1. pyrite-type RhO₂: r²SCAN ΔEf -0.9 eV per atom [experimental value: RhO2 (P42/mnm): formation enthalpy = -245 kJ/mol (extrapolated from measurements at 850 to 1,050 K, at 298 K, from a solid-state electrochemical cell's emf)]